cubic Co$_{3}$O$_{4}$ by optB86b-vdW -> effective isotropic shear modulus μ 80.6 GPa, aggregate Young's modulus 215 GPa, ν$_{iso}$ 0.335, elastic stiffness coefficient c$_{11}$ 310 GPa, elastic stiffness coefficient c$_{12}$ 171 GPa, elastic stiffness coefficient c$_{13}$ 171 GPa [lab value: shear modulus = 83.7 GPa (polycrystal, 295 K, resonant ultrasound spectroscopy), Young's modulus = 219 GPa (polycrystal, 295 K, resonant ultrasound spectroscopy), Poisson's ratio = 0.308 (polycrystal, 295 K, resonant ultrasound spectroscopy)]
tetragonal KN$_{3}$ by PBE0 -> calculated smallest valence-to-conduction band separation at the same k-point 6.28 eV
orthorhombic CuLa$_{3}$O$_{2}$S$_{3}$ (Pnma, orthorhombic) by r2SCANh -> calculated band gap E$_{g}$ 1.83 eV
Ca4Al6WO16 (I-43m) by vdW-DF3-opt2 -> elastic stiffness coefficient c$_{33}$ 108 GPa, elastic stiffness coefficient c$_{44}$ 52.0 GPa, elastic stiffness coefficient c$_{66}$ 52.0 GPa
tetragonal CuBaTeF (P4/nmm, tetragonal), on the r2SCAN structure by DD-RSH-CAM with spin-orbit coupling -> calculated smallest valence-to-conduction band separation at the same k-point 2.40 eV [lab value: band gap = 2.3 eV (298 K, bulk sample)]
rhombohedral Bi2Se3 (R-3m) by revTPSS -> effective isotropic shear modulus μ 14.3 GPa, aggregate Young's modulus 34.5 GPa, ν$_{iso}$ 0.204, elastic stiffness coefficient c$_{11}$ 69.5 GPa, elastic stiffness coefficient c$_{12}$ 19.1 GPa, elastic stiffness coefficient c$_{13}$ 8.7 GPa [lab value: Bi2Se3 (rhombohedral, R-3m): Young's modulus = 58.6 GPa (298 K, 360 nm polycrystalline (001)-oriented film on sapphire, nanoindentation)]
tetragonal MnNa$_{2}$Ge$_{2}$Se$_{6}$ (I4/mcm, tetragonal) by HSEsol -> calculated band gap E$_{g}$ 2.52 eV [lab value: optical gap = 1.93 eV (an indirect gap, at an unstated temperature, by UV-vis-NIR spectroscopy)]
tetragonal InAgSe$_{2}$, on the r2SCAN+rVV10 structure by hybrid DFT (HSE06) -> calculated smallest valence-to-conduction band separation at the same k-point 0.93 eV [lab value: band gap = 1.22 eV (single crystal, 295 K, optical absorption edge)]